DFT results

When Th₂SiCl₂ [P-3m1] is calculated with r2SCAN+D4, the atomic volume is 28 Å^3/atom. When RbPO₃ [Pnma] is calculated with HSE, the atomic volume is 18 Å^3/atom. When RbPO3 (P21/c) is measured, the volume is 16.50 Å³/atom (diffraction). We ran r2SCAN+rVV10 on CrZn₁₆Sn₁₅Sb₁₆As₁₆ [P1] and found that its atomic volume is 28 Å^3/atom. We ran HSE on β-LiGaO₂ and found that its atomic volume is 11 Å^3/atom. Measurements on it find a volume of 10.75 Å³/atom (diffraction). We ran r²SCAN on SrTm₂O₄ [Pnma] and found that its atomic volume is 14 Å^3/atom. In the lab, SrTm2O4 (Pnma) shows a volume of 14.26 Å³/atom (diffraction). We ran r²SCAN on Ti₈BN₇ [Fm-3m] and found that its atomic volume is 10 Å^3/atom. We ran r²SCAN on SrAu₂In₂ [Pnma] and found that its atomic volume is 25 Å^3/atom. Experimentally, it has a volume of 24.10 Å³/atom (273 K, diffraction). We ran r²SCAN on NaNdTiO4 [P4/nmm] and found that its atomic volume is 13 Å^3/atom.